DFT results

DFT-HSE06 predicts that monoclinic VScO4 [P2_1/c, #14] has a calculated Eg (direct) of 4.73 eV. Measurements on VScO4 (I41/amd) find an optical gap of 3.49 eV (77 K, lowest band of the luminescence excitation spectrum).

r²SCANh predicts that beta-Fe2O5P [I4_1/amd, #141] has a volume per atom of 11 Å3/atom. Measurements on it find a volume of 11.08 Å³/atom (293 K, diffraction).

r²SCAN+rVV10 predicts that monoclinic TiZrZn2Te6 [Pm, #6] has a volume per atom of 29 Å3/atom.

rev-vdW-DF2 predicts that trigonal TiLiSCl3 [P-3, #147] has a magnetic moment of 0.0 μB per atom.

DFT-r2SCAN predicts that tetragonal WTi2N2 [P4/nmm, #129] has a density ρ of 9.36 g cm⁻³, a signed distance to the hull of all other phases (positive above) of 71 meV/atom, a cohesive energy Ec of 6.87 eV/atom and a N(EF) of 0.23 per eV per atom.

DFT-r2SCAN gives orthorhombic CoTlO2 [Cmc2_1, #36] a highest magnetic moment on any atom of 2.58 μB, a magnetization of 0.00 T and a magnetic energy difference ΔE = E_other − EFM (lowest-energy other order) of -201 meV per magnetic atom.

DFT-r2SCAN predicts that trigonal La3BaO3 [P3m1, #156] has a volume per atom of 26 Å3/atom.

r²SCAN+U predicts that hexagonal Co3Zn2O8 [P6_3mc, #186] has a calculated Eg (direct) of 1.39 eV.

r²SCAN+rVV10 predicts that rhombohedral Al3Si4Sb3 [R-3m, #166] has a magnetic moment of 0.0 μB per atom.

DFT-r2SCAN gives tetragonal CuLi2AsS4 [I-4, #82] an enthalpy of formation of -0.7 eV/atom.

AFQMC on cohesion (against r²SCAN) predicts that monoclinic LiGeBO3 [Cc, #9] has a ΔE_coh (AFQMC − DFT) of -0.01 eV/atom.

DFT-r2SCAN predicts that tetragonal SnZrBaO5 [P4/nmm, #129] has a calculated energy band gap of 2.9 eV.

r²SCAN+U predicts that monoclinic TiAu2Cu2O4 [P2_1, #4] has a highest magnetic moment on any atom of 0.58 μB, a magnetization of 0.00 T, an abs(P(EF)) of 34 % and a magnetic energy difference ΔE = E_other − EFM (lowest-energy other order) of -53 meV per magnetic atom.

r²SCAN+rVV10 gives monoclinic Hf2O3Se [P2_1/c, #14] a density ρ of 10.24 g cm⁻³, a signed distance to the hull of all other phases (positive above) of 75 meV/atom and a cohesive energy Ec of 7.31 eV/atom.

G₀W₀@r²SCAN, before the exciton gives monoclinic CaBeC2O6 [C2/c, #15] a calculated G0W0 band gap without excitonic effects of 8.94 eV.

DFT-r2SCAN predicts that CsMn2SbBr2 [Cm] has an enthalpy of formation of -1.0 eV/atom.